Simulation summary

Crystal  Space group  Case  Method  Remark  Result  expt.
trigonal InGeTe3  P-31m, trigonal  -  Boltzmann equation in r²SCAN+rVV10  -  wave-like tunneling fraction of the lattice thermal conductivity at room temperature from the Boltzmann transport equation with r2SCAN 6.00 %; lattice thermal conductivity anisotropy ratio κ_max/κ_min at room temperature (BTE, r2SCAN) 2.96; lattice contribution to the thermal conductivity along the least conducting axis at room temperature, calculated by solving the BTE with the r²SCAN functional 0.76 W/(m K); r2SCAN Boltzmann-equation mean phonon linewidth relative to frequency at room temperature 2.70 %; direction-averaged lattice thermal conductivity κ_L at room temperature from dispersion-corrected r2SCAN 1.8 W/(m K)  InGeTe3 (R-3): thermal conductivity = 0.75 W/(m K) (polycrystal, 95% dense, 295 K, laser flash)
monoclinic CuP2  P21/c, monoclinic  -  r²SCAN with independent particles and HSE06's gap, where absorption reaches 1 per μm  by direct transitions alone, 0.43 eV above the indirect gap  threshold energy hν for an absorption coefficient of 1 per micron 1.88 eV  -
AlVO4  P3121  -  r²SCAN  -  modulus of rigidity 17 GPa; E-modulus 36 GPa  -
Pd4Cu5Al  P-1  -  r²SCAN  -  density 9.80 g/cm3; decomposition energy (negative if stable) 30 meV per atom; crystal binding energy relative to isolated atoms 4.26 eV atom⁻¹; electronic DOS g(E_F) 0.26 per eV per atom  -
orthorhombic BaCaSn  Pnma, orthorhombic  -  G0W0 with the Wannier-Mott model (from r²SCAN)  with the binding by the Wannier-Mott model  calculated G0W0+BSE optical gap 0.69 eV; energy of the lowest-lying direct excitonic state at the G₀W₀+BSE level 0.75 eV  -
Ba2ZnO3  C2/c  -  r²SCAN+rVV10  -  density 6.25 g/cm3; decomposition energy (negative if stable) -37 meV per atom; crystal binding energy relative to isolated atoms 4.95 eV atom⁻¹  -
chalcopyrite LiInTe2  -  -  HSE  -  heat of formation -0.8 eV atom⁻¹  -
trigonal Sc2UO6  P-31m, trigonal  temperature: 300  Boltzmann equation in r²SCAN  -  orientationally averaged κ_lat at room temperature from r2SCAN 10.05 W/(m K); lattice contribution to the thermal conductivity along the least conducting axis at room temperature, calculated by solving the BTE with the r²SCAN functional 9.59 W/(m K); lattice thermal conductivity anisotropy ratio κ_max/κ_min at room temperature (BTE, r2SCAN) 1.14; mean fractional phonon linewidth ⟨Γ/ω⟩ at room temperature from r²SCAN 1.9 %; wave-like tunneling fraction of the lattice thermal conductivity at room temperature from the Boltzmann transport equation with r2SCAN 4.23 %  -
monoclinic ZnBe2Te3  Cc, monoclinic  -  r²SCAN  -  density 5.27 g/cm3; decomposition energy (negative if stable) 10 meV per atom; crystal binding energy relative to isolated atoms 3.14 eV atom⁻¹  -
orthorhombic Y3Cu6Sn5  Immm, orthorhombic  -  phonons alone in r²SCAN, at 300 K  -  electron mean free path λ at room temperature (r2SCAN) 9.8 nm  -
rock-salt HgS  -  -  HSE  -  calculated energy gap 0.0 eV  HgS (trigonal): band gap = 2.0 eV (approximate value)
trigonal HfSeS  P3m1, trigonal  -  r²SCAN+D4  -  heat of formation -1.7 eV atom⁻¹  -
Zr6Tc5Au  P-3m1  spin-orbit: if heavy  Ziman's formula (on r²SCAN's electron-phonon coupling, with PBEsol's spin-orbit correction)  -  relative increase in electron-phonon resistivity with temperature at room temperature in r²SCAN (spin-orbit correction included, if any) 0.365 % per K  -
monoclinic Ti6C5  C2/m, monoclinic  -  r²SCAN with the coupling to phonons  -  γ (r2SCAN) 8.67 mJ/(mol K²)  -
chalcopyrite CuGaS2  -  -  derived from AMSET without the carriers' screening of phonons (r²SCAN's bands fitted to HSE06's, with spin-orbit coupling), and from the phonons' Boltzmann equation (r²SCAN)  -  maximum n-type thermoelectric figure of merit at 600 K (κ_L scaled from 300 K) 0.070  -
monoclinic PbSc2Te4  C2/m, monoclinic  -  r²SCAN  -  heat of formation -1.2 eV atom⁻¹  -
Fe2Ni9Sb  P4/mmm  -  r²SCAN  -  heat of formation -0.1 eV atom⁻¹  -
tetragonal Mg4VO5  I4/m, tetragonal  temperature: 300  Boltzmann equation in PET-OMat, on a structure that the potential relaxed and DFT didn't  without scattering by spins  lattice thermal conductivity along the b axis at room temperature from the Boltzmann transport equation with a machine-learning potential 21.46 W/(m K); c-axis lattice thermal conductivity at room temperature from the Boltzmann transport equation with a machine-learned potential 24.07 W/(m K)  -
orthorhombic Sc4As3Se  Cmmm, orthorhombic  -  r²SCAN  -  magnetic moment 0.0 μB/atom  -
orthorhombic LaGe  Cmcm, orthorhombic  temperature: 300  Boltzmann equation in r²SCAN  -  r2SCAN Boltzmann-equation mean phonon linewidth relative to frequency at room temperature 1.14 %; wave-like tunneling fraction of the lattice thermal conductivity at room temperature from the Boltzmann transport equation with r2SCAN 0.89 %  -
tetragonal CaMg3SiN4  I41/a, tetragonal  -  r²SCAN  -  r2SCAN Boltzmann-transport lattice thermal conductivity κ_l along the best-conducting direction at room temperature 4.94 W/(m K)  -
ZnCrTi(PO4)3  R3c  -  r²SCAN+U  -  density 3.48 g/cm3; decomposition energy (negative if stable) 8 meV per atom  -
trigonal CaMgZnP2  P3m1, trigonal  -  r²SCAN+rVV10  -  magnetic moment 0.0 μB/atom  -
tetragonal AgCu2NbSe4  P-42m, tetragonal  -  AMSET (on r²SCAN's bands)  -  μ_n (photodiode) 81.5 cm2/V·s; hole drift mobility in the photodiode 164.2 cm2/V·s  -